First-principles data

Li substituting for Na in NaGe3P3 (Pmc21) (1 in 4) was studied in HSE06@PBE, where its calculated largest gap near EF equals 1.542 eV and its calculated HOMO-LUMO energy gap ΔEHL equals 1.542 eV. In the lab, undoped NaGe3P3 (Pmc21) shows an optical gap of 2.06 eV (at an unstated temperature, by diffuse reflectance).